Calculated properties

ErPtCu₄ (space group F-43m) | LDA | D(E) averaged from about 0.2 eV below to about 0.2 eV above EF: 2.184 states/eV per atom | spin polarisation near the Fermi level: -80.30 % | maximum local spin moment: 2.528 Bohr magnetons
Ga2AlP2As (space group I-4m2) | PBEsol | mean atomic volume: 21.0 Å3/atom
CuO (space group P4₂/mnm) | revPBE | D(E) averaged from about 0.2 eV below to about 0.2 eV above EF: 0.998 states/eV per atom
CsO (space group Fm-3m), at a pressure of 1 GPa | MACE-MPA-0 (machine-learned potential) | mean atomic volume: 29.8 Å3/atom [experiment: CsO (Immm) at ambient pressure: volume 26.11 Å³/atom (diffraction)]
IrRhAl2 (space group P4/mmm) | r2SCAN | mean atomic volume: 13.3 Å3/atom
YScAlInN₄ (space group Cm), under uniaxial strain of -1.2% in the [001] direction | rSCAN | directionally averaged hole effective mass (harmonic mean): 0.667 mₑ
Ir₂CoNi₅Si₈ (space group Pm), under uniaxial strain of +2% in the [010] direction, other dimensions fixed | MACE-MPA-0 (machine-learned potential) | strain-induced change in total energy: 2.687 meV per atom | uniaxial stress (+ tensile, − compressive): 3.354 GPa
Fe₄PtNi₃ (space group Cmmm) | MACE-MPA-0 (machine-learned potential) (remark: without LO-TO splitting) | highest phonon wavenumber at q = 0 (without LO–TO splitting): 271 1/cm
La3Si2N3O4 (space group Immm), +0.75% biaxial strain in the (001) plane | vdW-DF-cx | mean atomic volume: 11.9 Å3/atom
Ba₂SnTiO₆ (space group P4/mmm) | rSCAN | computed minimum vertical band gap: 2.361 eV
RuIr₃Si₈ (space group C2/m) | PBE | ⟨d⟩ from the Ir site to its 8 NNs: 2.479 Å
Pt₂Al₃ (space group P-3m1), at a pressure of 8 GPa | r2SCAN | mean atomic volume: 15.3 Å3/atom
KLaHf₂O₆ (space group Pmm2) | SevenNet-0 (machine-learned potential) | G_VRH: 72.26 GPa | Hill Young's modulus EH: 185.7 GPa | Poisson's ratio (Voigt–Reuss–Hill average): 0.285 | polycrystalline longitudinal sound velocity: 5.691 km/s | polycrystalline shear wave velocity: 3.120 km/s | θD^el: 428.5 K
PbZr₃O₄F₆ (space group Fm-3m) | r2SCAN | mean atomic volume: 11.7 Å3/atom
orthorhombic GeS | LDA | enthalpy of formation: -0.39 eV atom⁻¹ [experiment: formation enthalpy -69 kJ/mol (298 K)]
ordered NbS₁.₅Se₀.₅ (space group R3m) | r2SCAN+rVV10 | computed band-gap energy: 0.00 eV